Calculations on Al1 Ba2 Li1 O4 (P4/mmm) with SevenNet-0 (machine-learned potential) yield a minimum optical phonon frequency ω_min at the Γ point (imaginary modes negative) of 84.37 cm-1.
With DFT-LDA, we obtain for hexagonal close-packed titanium a volume of 16.2 Å³/atom. In the lab, it shows a volume of 17.66 Å³/atom (diffraction).